Computed values

According to r2SCAN meta-GGA, LaBe2H7 [C2/m] has a calculated bandgap of 2.94 eV. According to r2SCAN meta-GGA, LuYO3 [R3c] has a calculated bandgap of 4.84 eV. According to r2SCAN meta-GGA, Co2GeS4 [P-42m] has a calculated bandgap of 0.64 eV. At the r2SCAN meta-GGA level, Ba4Pt7Si2 [R-3m] shows a calculated bandgap of 0.00 eV. According to r2SCAN meta-GGA, SrB2C2 [I4/mcm] has a calculated bandgap of 0.18 eV. According to r2SCAN meta-GGA, ordered Cs0.5Li0.5Sn [Fd-3m] has a calculated bandgap of 0.63 eV. According to HSE06 hybrid DFT, CdMoTeO6 [P-421m] has a calculated bandgap of 4.32 eV. When it is measured, the band gap is 3.59 eV (tetragonal). At the r2SCAN meta-GGA level, KAcF4 [I4_1/amd] shows a calculated bandgap of 7.38 eV. According to r²SCAN+rVV10, FeRh2O5H [P-3m1] has a calculated bandgap of 0.32 eV. At the HSE06 hybrid DFT level, RbV2OSe2 [P4/mmm] shows a calculated bandgap of 0.00 eV. According to r2SCAN meta-GGA, defect pyrochlore CsTaTeO6 [Imma] has a calculated bandgap of 3.04 eV. At the DFT (PBEsol) level, BaAg2TiSe4 [P2/c] shows a calculated bandgap of 0.88 eV. According to HSE06 hybrid DFT, Li2Mg3Mn2N4 [Pmm2] has a calculated bandgap of 1.26 eV. According to r²SCAN+rVV10, cobalt(II) fluoride (CoF2) [P-3m1] has a calculated bandgap of 1.66 eV. At the HSE06 hybrid DFT level, chalcopyrite AgInSe2 [I-42d] shows a calculated bandgap of 0.93 eV. When it is measured, the band gap is 1.2 eV. According to HSE06 hybrid DFT, potassium lanthanum sulfide (KLaS2) [R-3m] has a calculated bandgap of 3.51 eV. Experiment gives KLaS2 (R-3m) a band gap of 3.82 eV (doped, band edge in photoluminescence excitation).